Computed values

compound	symmetry	functional	remark	calculated band gap E_g [eV]	experiment
DyYO2Te	#14	DFT (r2SCAN)	4f levels left out	1.88	-
Zr2VO5(PO4)	#39	DFT (r2SCAN)	-	3.39	-
B2C2O7	#155	DFT (r2SCAN)	-	5.36	-
barium metasilicate	#36	hybrid DFT (HSE06)	-	5.79	-
Bi12TiO20	I23	an optimally tuned hybrid with spin-orbit coupling	-	3.40	band gap 3.1 eV (optical absorption edge)
KNO3	P63mc	hybrid DFT (HSE06)	-	4.84	-
strontium hydride chloride	#129	r2SCAN+rVV10	-	4.33	-
NaBaBN2	#129	hybrid DFT (HSE06)	-	2.91	-
PbGa2S4	#79	DD-r2SCANH with spin-orbit coupling	-	2.67	PbGa2S4 (orthorhombic, Fddd): band gap 2.67 eV
Sr2TiO3(TeO3)	#146	DFT (r2SCAN)	-	2.85	-
SrPtBr6	#166	r2SCAN+rVV10	-	1.13	-
LiLaO(OH)2	P21/m	hybrid DFT (HSE06)	-	4.28	-
Li2CdTeI2	#44	hybrid DFT (HSE06)	-	3.26	-
Rb10CdBr12F48	#89	hybrid DFT (HSE06)	-	4.62	-
Mg2PdPt	I4/mmm	DFT (r2SCAN)	-	0.00	-
KMn2SbSe	I4mm	hybrid DFT (HSE06)	-	1.25	-
Sr2SnGeO6	I4/m	hybrid DFT (HSE06)	-	2.99	-
LiRhSi4	#140	DFT (r2SCAN)	-	0.00	-
vacancy-ordered double perovskite cesium hexachlorostannate(IV)	#225	hybrid DFT (HSE06)	-	3.94	band gap 3.9 eV (vacancy-ordered double perovskite)
PbLa2S4	Cc	HSE06 with spin-orbit coupling	-	2.24	-
calcium hafnium oxide	#161	G0W0 with spin-orbit coupling	-	7.03	-
NdOs2BeB	#22	DFT (r2SCAN)	4f levels left out	0.00	-
HoCuS2	#62	hybrid DFT (HSE06)	4f levels left out	2.62	-
LiNb(BO3)2	R-3	hybrid DFT (HSE06)	-	4.93	-